Simulation summary

| Crystal | Space group | Case | Functional | Remark | Result | lab value |
|---|---|---|---|---|---|---|
| indium monotelluride | No. 160 | point defect V_In^0 (site 1 of 2), under +1.2% of biaxial strain in the (0001) plane, 28-atom cell, In-rich | DFT (LDA) | doubtful: it includes the strain energy of another functional's geometry | formation energy 1.78 eV | - |
| TiZrHf2O8 | No. 25 | - | DFT-PBE | - | cell volume per atom 20.1 Å³ per atom | - |
| Cu3Sn | Pmmn | (100) surface, 4.3 Å film | DFT (r2SCAN) | - | calculated band gap 0.00 eV | bulk Cu3Sn (Cmcm): band gap 0 eV (metallic, no gap) |
| MoW4 | - | (100) film, about 13 Å thick ({211} on the underlying cubic axes) | WC | - | DOS within ~0.2 eV of EF 0.726 states/eV per atom | - |